HSE06 hybrid DFT predicts that Ta3W4Cr(110) surface in P4/mmm, #123 (6.7 Å thin film) has a calculated band gap of 0.00 eV.

r2SCAN meta-GGA predicts that CaCuP2(001) surface in Cmcm, #63 (12.8 Å thin film) has a calculated band gap of 0.00 eV.

DFT (PBEsol) predicts that Ni4ZnAl3(110) surface in P4/mmm, #123 (8.1 Å thin film) has a calculated band gap of 0.00 eV.

HISS predicts that NaGeBiTe3(11-20) surface in P3m1, #156 (8.6 Å thin film) has a calculated band gap of 1.56 eV.

r2SCAN meta-GGA predicts that the (110) surface of Ti2MnFe in Fm-3m (6.2 Å film) (remark: doubtful) has a calculated band gap of 0.00 eV.

HSE06 hybrid DFT predicts that GaTaO4(100) surface in C2/m, #12 (18.0 Å thin film) has a calculated band gap of 3.28 eV. In the lab, bulk GaTaO4 (P2/c) shows a band gap of 4.61 eV (powder, diffuse reflectance).

r2SCAN meta-GGA gives a (100)-cut slab of YRu2GeSi (approx. thickness 8 Å, Ni instead of the outermost Ru) a calculated band gap of 0.00 eV.

HSE06 hybrid DFT gives the (100) surface of Mn2CoAl2B2 in Cmmm (7.1 Å film) a calculated band gap of 0.00 eV.

HSE06 hybrid DFT gives the (100) surface of La2Ru2Ga2C in C2/m (12.9 Å film) a calculated band gap of 0.00 eV.

HSE06 hybrid DFT predicts that VMo in Pm-3m, #221 has a calculated band gap of 0.00 eV.

HSE06 hybrid DFT gives a (100)-cut slab of HfPd2Au6 (thickness ≈ 12 Å, indices referred to the ordered cell, Ag substituted for the outermost Au) a calculated band gap of 0.00 eV.

r2SCAN meta-GGA predicts that Sr4ZnIn3 in P4/mmm, #123 has a calculated band gap of 0.00 eV.

HISS gives a (100)-cut slab of YPd2Au8 (thickness ≈ 7 Å, indices referred to the ordered cell, Li substituted for the outermost Au) a calculated band gap of 0.00 eV.

r2SCAN meta-GGA predicts that U3Ru2RhSn3 in P-6, #174 has a calculated band gap of 0.00 eV.

HISS+SOC gives the (010) surface of GaNbO4 in P2/c (16.7 Å film) a calculated band gap of 5.35 eV.

r2SCAN meta-GGA gives ordered Mg0.5Zn0.5S(010) surface in Pnma, #62 (9.1 Å thin film) a calculated band gap of 2.94 eV.